DFT results

formula & space group & case & theory & remark & result & experiment \\
\hline
orthorhombic zinc iodide & #43 & - & r2SCAN+rVV10 & - & shear modulus 6 GPa; Young's modulus 14 GPa & - \\
triclinic sodium teflate & #1 & - & r²SCAN & - & magnetic moment 0.0 μB/atom & - \\
orthorhombic B10O9N4 & #38 & (1 0 0) surface, a different cut & r²SCAN & - & surface energy 0.0 J/m2 & - \\
V3F14 & P21/c & - & r2SCAN+rVV10 & - & volume 14 Å³/atom & - \\
tetragonal Li3AsSe4 & #121 & - & r2SCAN+rVV10 & - & density 3.64 g/cm³; energy above competing phases 35 meV/atom; cohesive energy 3.16 eV/atom & - \\
monoclinic ordered GeTe0.2Se0.8 & #12 & - & r²SCAN & - & magnetic moment 0.0 μB/atom & - \\
CsGe2SiP3 & Pnma & - & r2SCAN+rVV10 & - & volume 25 Å³/atom & - \\
tetragonal CuAl3PN5 & #121 & - & DD-r2SCANH with spin-orbit coupling & - & excess of the least direct gap over the band gap by DD-r2SCANH 0.46 eV & - \\
Mg2CdZn2S5 & C2 & - & r²SCAN & - & magnetic moment 0.0 μB/atom & - \\
HgBe2Te3 & Imm2 & - & r2SCAN+rVV10 & - & volume 26 Å³/atom & - \\
tetragonal V4O & #129 & - & r²SCAN & - & volume 12 Å³/atom & - \\
perovskite-type YRh3B & - & - & r²SCAN & the magnetic order is undecided & magnetic moment 0.1 μB/atom & - \\
BaAc2O4 & Cmcm & - & r²SCAN & - & formation energy -3.3 eV/atom & - \\
orthorhombic KCu2PS4 & #57 & NSP calculation & r²SCAN & - & density 2.90 g/cm³; cohesive energy 3.57 eV/atom & - \\
rhombohedral Ti3Pt4C2 & #166 & - & r²SCAN & - & magnetic moment 0.0 μB/atom & - \\
monoclinic ordered CoSe0.375S1.625 & #6 & - & r²SCAN & - & shear modulus 58 GPa; Young's modulus 150 GPa & - \\
orthorhombic FeNi2Te & #38 & - & r2SCAN, for its lowest face & - & surface energy 0.14 J/m²; work function 4.44 eV & - \\
orthorhombic silicon phosphide & #36 & - & HSE & - & calculated band gap 2.4 eV & band gap = 1.71 eV \\
BaAl2C2 & I4/mcm & (001) surface & r²SCAN & - & surface energy 0.6 J/m2 & - \\
(COTe)(CO2)7 & R3 & (10-17) surface & r²SCAN & - & surface energy 0.0 J/m2 & - \\
triclinic Al4Nb3O14 & #2 & - & HSE & - & calculated least direct gap 4.08 eV & - \\
cubic Ti2MoHg & #225 & (1 1 1) surface & r2SCAN+rVV10 & - & work function 4.0 eV & - \\
rhombohedral Mg12Zn12In2Te13Se13 & #146 & - & HSEsol & - & calculated band gap 1.2 eV & - \\
Th2CAs & R-3m & - & r²SCAN & - & formation energy -1.0 eV/atom & - \\
trigonal copper(I) fluoride & #152 & - & r²SCAN & - & density 5.64 g/cm³; cohesive energy 3.52 eV/atom & - \\
rock-salt tin telluride & #225 & - & HSEsol & - & calculated band gap 0.1 eV & band gap = 0.3 eV (NaCl type) \\
orthorhombic Zn2NCl & #33 & - & r2SCAN+rVV10 & - & shear modulus 27 GPa; Young's modulus 69 GPa & - \\
triclinic Bi11MnO11(SO3)6F & #1 & - & r²SCAN & the magnetic order is undecided & magnetic moment 0.1 μB/atom & - \\
GeSCl2 & Pna21 & - & HSE & - & calculated least direct gap 4.66 eV; calculated band gap with spin-orbit coupling 4.59 eV; density 1.87 g/cm³; energy above competing phases 8 meV/atom & - \\
rhombohedral MgSc2HfSe6 & #146 & - & r²SCAN & - & shear modulus 34 GPa; Young's modulus 87 GPa & - \\
hexagonal Al3BC3 & #194 & (10-10) surface, against: water & HSE06, as a correction to r2SCAN+rVV10 & the crystal distorts in a learned potential & ionisation energy by HSE06 5.09 eV; electron affinity by HSE06 2.45 eV & - \\
cubic Li2HfAl & #216 & - & r²SCAN & - & formation energy 0.1 eV/atom & - \\